Simulation summary

Formula & Symmetry & Case & Functional & Remark & Result & measured \\
\hline
ordered PbS$_{0.4}$Se$_{0.6}$ & I4/mmm & ε$_{biax}$ = -1.5% in the (001) plane & PET-OMAD-S (machine-learned potential) & - & volume 26.6 Å³ per atom & - \\
Ga$_5$N$_3$As$_2$ & R3m & P = 7.5 GPa & HISS & - & calculated band gap 0.00 eV & - \\
SiWO5 & C2/c & - & GGA-PBEsol & - & hole mass (harmonic mean over directions) 3.119 m_e; shear modulus (Hill average) 53.29 GPa; Young's modulus (Hill average) 130.4 GPa; Poisson's ratio (Hill average) 0.223; longitudinal speed of sound in a polycrystal 5.263 km/s; transverse speed of sound in a polycrystal 3.141 km/s & - \\
MgBe2SeS2 & Cc & +1.2% uniaxial strain along [001] & HSE & - & longest distance from Mg to its first shell of neighbours 2.530 Å; mean transverse strain -0.294 % & - \\
WO$_3$ & P$\bar{4}$2$_1$m & ε$_{biax}$ = -0.75% in the (001) plane & r²SCAN & - & volume 13.9 Å³ per atom & unstrained WO3 (P21/c): volume 13.24 Å³/atom (diffraction) \\
La2Pd2PBiO2 & P4mm & at 10 GPa & OFR2 & - & density of states within about 0.2 eV of the Fermi level 0.422 states/eV per atom & - \\
GeBiTe$_3$ & R$\bar{3}$ & +4.5% axial strain along [1$\bar{1}$00] at fixed cross-section & PET-OMat-S+D3(BJ) (machine-learned potential) & - & energy relative to the unstrained cell 10.24 meV/atom; uniaxial stress, positive in tension 2.025 GPa & - \\
TiNbPtAl$_5$ & Pmm2 & - & mBEEF & - & calculated band gap 0.00 eV & - \\
ZnCrF$_6$ & R$\bar{3}$ & - & r2SCAN+rVV10 & - & volume 11.4 Å³ per atom & - \\
TiSnS$_2$Se$_2$ & C2 & - & HSE & - & calculated band gap 1.50 eV & - \\
FeC$_4$O$_4$ & Ibam & - & r2SCAN+rVV10 & - & volume 13.7 Å³ per atom & - \\
VRu2 & Immm & on the lattice of VNi2 & MACE-MPA-0 (machine-learned potential) & without LO-TO splitting & top optical phonon 329 cm⁻¹ & - \\
Pb7SSe5Te & R3m & - & GGA-PBEsol & - & energy of formation -0.52 eV per atom & - \\
B$_3$As$_2$Sb & Imm2 & ε$_{biax}$ = +1.2% in the (010) plane & GGA-PBEsol & - & volume 15.3 Å³ per atom & - \\
CdPb3S3Se & R3m & - & GGA-PBEsol & doubtful & mean electronic relative permittivity 7.809; long-wavelength refractive index (mean over directions) 2.795 & - \\
BaAuAgSnGe & C2 & - & r²SCAN & - & density of states within about 0.2 eV of the Fermi level 0.343 states/eV per atom & - \\